DFT results

When Ruddlesden-Popper Sr3Cr2O7 (I4/mmm) is calculated with r2SCAN+U, the atomic volume is 12.3 Å³/atom. When VFe<sub>3</sub>Si<sub>2</sub> (C2/m) is calculated with r²SCAN, the net spin moment is 0.00 μ_B/atom. When BaSrZrNbO6 (P4mm) is calculated with r²SCAN, the ΔE<sub>f</sub> is -3.32 eV/atom. When Li<sub>2</sub>PdGe (F-43m) is calculated with r²SCAN, the ΔE<sub>f</sub> is -0.55 eV/atom. We ran r²SCAN on Zr<sub>8</sub>C<sub>3</sub>N<sub>4</sub> (C2/m) and found that its modulus of elasticity in shear is 158 GPa and its Young's modulus of elasticity is 384 GPa. When HgZnSn2Sb4 (I-4) is calculated with r2SCAN+rVV10, the ΔE<sub>f</sub> is -0.02 eV/atom. We ran Boltzmann equation in the hybrid HSE06 on ordered Mg<sub>0.8</sub>Zn<sub>0.2</sub>S (R3m) (temperature: 300) and found that its direction-averaged lattice thermal conductivity κ<sub>lat</sub> at 300 K from the HSE06 phonon BTE is 17.03 W/m·K, its phonon thermal conductivity κ<sub>ph</sub> in the direction where it is lowest, from the Boltzmann equation with HSE06 at 300 K is 10.37 W/m·K, its κ<sub>L</sub> anisotropy (max/min) at 300 K from the HSE06 phonon BTE is 1.96, its average phonon broadening relative to mode frequency at 300 K from the BTE with the HSE06 hybrid functional is 0.90 % and its wave-like tunneling fraction of κ<sub>L</sub> at 300 K from the Boltzmann transport equation with HSE06 is 1.19 %. When Y3TaPd12 (P4/mmm) is calculated with the Boltzmann equation for a metal (r2SCAN, scaled by Ziman's formula, with PBEsol's spin-orbit correction), the r2SCAN Ziman electron-phonon resistivity at 77 K, SOC-corrected where applicable is 1.56 μΩ cm. We ran r²SCAN on Ag2BeSiS4 (I-4) and found that its net spin moment is 0.00 μ_B/atom. When Pb2PtO6 (Pnnm) (temperature: 300) is calculated with Boltzmann equation in PET-MAD, on a structure that the potential relaxed and DFT didn't (remark: without scattering by electrons), the mean phonon thermal conductivity κ<sub>ph</sub> at 300 K from the Peierls-Boltzmann equation with a learned interatomic potential is 4.47 W/m·K, the maximum directional lattice thermal conductivity κ<sub>lat</sub> at T = 300 K (BTE with MLIP force constants) is 5.42 W/m·K, the lowest principal lattice thermal conductivity (LTC) at 300 K from a phonon BTE calculation with a machine learning potential (MLP) is 2.87 W/m·K, the MLIP-based Boltzmann-transport lattice thermal conductivity anisotropy (highest/lowest direction) at 300 K is 1.89, the MLIP-BTE average κ<sub>lat</sub> at 300 K with no isotope scattering is 4.47 W/m·K and the κ<sub>L</sub> along a at 300 K (MLIP, BTE) is 5.12 W/m·K. We ran r²SCAN on NiIrO<sub>4</sub> (Cmmm) and found that its net spin moment is 0.00 μ_B/atom. We ran r²SCAN on the Hf<sub>4</sub>PdCu (001) surface (Cmmm) and found that its surface formation energy is 2.01 J/m^2. We ran HSE06 on TaSbO4 (Pnna) and found that its atomic volume is 13.7 Å³/atom. Experiment gives it a volume of 13.37 Å³/atom (diffraction). When GdCu<sub>6</sub>O<sub>8</sub>Cl (Fm-3m) is calculated with r2SCAN+U, the modulus of elasticity in shear is 53 GPa and the Young's modulus of elasticity is 143 GPa. When the (112) surface of Sn4S5 (I4/m) is calculated with r2SCAN+rVV10, the surface formation energy is 0.34 J/m^2. We ran r²SCAN on Sr<sub>4</sub>PdCu<sub>3</sub> (Pmm2) and found that its ΔE<sub>f</sub> is -0.20 eV/atom. When the beta-SrHfS<sub>3</sub> (101) surface is calculated with r2SCAN+rVV10, the surface formation energy is 0.84 J/m^2. When Ba<sub>4</sub>HgO (Cmcm) is calculated with r²SCAN, the optical transmission window width above the lowest-energy plasmon is 0.00 eV, the energy width of the hyperbolic regime is 0.00 eV, the chroma √(a*² + b*²) is 12, the lightness L* is 73, the CIELAB red–green component is 4 and the b* is 11. When Ca<sub>2</sub>CuCoN<sub>2</sub> (Pmmm) is calculated with HSE06, the computed band gap is 1.26 eV. We ran r²SCAN on Ba<sub>8</sub>La (I4/mmm) and found that its modulus of elasticity in shear is 5 GPa and its Young's modulus of elasticity is 13 GPa. When Nd<sub>3</sub>MnBi<sub>5</sub> (P6<sub>3</sub>/mcm) is calculated with r2SCAN+rVV10, the bulk modulus B<sub>0</sub> is 60 GPa. We ran AMSET without the carriers' screening of phonons (r2SCAN's bands fitted to HSE06's, with spin-orbit coupling) on ordered Hg<sub>0.5</sub>Zn<sub>0.5</sub>Se<sub>0.5</sub>S<sub>0.5</sub> (R3m) and found that its AMSET-calculated electron mobility μ<sub>e</sub> at 600 K is 151 cm²/(V s), its AMSET-calculated power factor (PF) at 600 K, maximised over electron concentration is 3.5 μW/(cm K²), its n-type Seebeck coefficient S (10¹⁹ cm⁻³, 600 K, AMSET) is -135 μV/K, its peak n-type ZT at 600 K with an assumed lattice thermal conductivity is 0.18, its μ<sub>e</sub> (AMSET, 600 K, second-best axis) is 150 cm²/(V s) and its Fröhlich scattering rate for electrons in the pristine material at 600 K is 89.5 per ps. We ran r²SCAN on In<sub>2</sub>HfS<sub>3</sub> (P2<sub>1</sub>/m) and found that its density ρ is 5.48 g cm⁻³, its E<sub>compound</sub> − E<sub>competing</sub> phases is 29 meV per atom and its cohesive energy per atom is 4.45 eV/atom. When Sc<sub>3</sub>Co<sub>2</sub>Ga<sub>9</sub> (Immm) is calculated with r²SCAN, the energy width of the hyperbolic regime is 0.00 eV, the chroma √(a*² + b*²) is 3, the lightness L* is 79, the CIELAB red–green component is 1, the b* is 3 and the smallest eigenvalue of the plasma frequency tensor is 1.47 eV. We ran r²SCAN on the Ti<sub>5</sub>Nb<sub>3</sub> (104) surface (P4/mmm) and found that its work function Φ is 4.36 eV. We ran r2SCAN+rVV10 on RbBiTe<sub>2</sub> (R-3m) and found that its ΔE<sub>f</sub> is -0.73 eV/atom. We ran r2SCAN with independent particles and HSE06's gap, at long wavelengths on La<sub>2</sub>Sn<sub>2</sub>O<sub>7</sub> (P2<sub>1</sub>/c) (gap: HSE06, wavelength: 589, thickness: 500) and found that its static refractive index in the independent-particle approximation is 1.95 and its independent-particle birefringence Δn in the long-wavelength limit is 0.041. When ordered In<sub>0.875</sub>Al<sub>0.125</sub>As (F-43m) is calculated with r2SCAN+rVV10, the net spin moment is 0.00 μ_B/atom. We ran r²SCAN on orthorhombic NiSi (Pnma) and found that its fraction of the positive contribution to thermal expansion canceled by modes with negative Grüneisen parameters at 300 K (r2SCAN) is 0.00 %, its α<sub>V</sub>/3 at 300 K (r2SCAN, full QHA) is 9.9 ×10⁻⁶ K⁻¹ and its thermal stress coefficient on Si (CTE from r2SCAN) is 2.26 MPa/K. In the lab, NiSi (Pnma) shows a linear thermal expansion coefficient of 12 10⁻⁶/K (approximate average for polycrystalline thin film). When ordered In<sub>0.5</sub>Al<sub>0.5</sub>N (I-42d) is calculated with r²SCAN, the computed direct gap E<sub>g</sub>^dir is 1.81 eV. In experiments on In0.5Al0.5N (alloy, wurtzite, P63mc), the optical gap is 2.56 eV (film, sputtered on sapphire, degenerate n-type 10^20-10^21 cm-3, Burstein-Moss shifted). We ran r2SCANh on NaTlS<sub>2</sub> (R-3m) (remark: without LO-TO splitting) and found that its highest phonon wavenumber at q = 0 (without LO–TO splitting) is 270 cm-1. We ran HSE06 on Bi<sub>2</sub>WO<sub>6</sub> (Aea2) and found that its computed direct gap E<sub>g</sub>^dir is 3.55 eV, its computed E<sub>g</sub>^SOC is 3.52 eV, its density ρ is 9.11 g cm⁻³ and its E<sub>compound</sub> − E<sub>competing</sub> phases is -37 meV per atom. When Bi2WO6 (Pca21) is measured, the density is 9.5 g/cm³.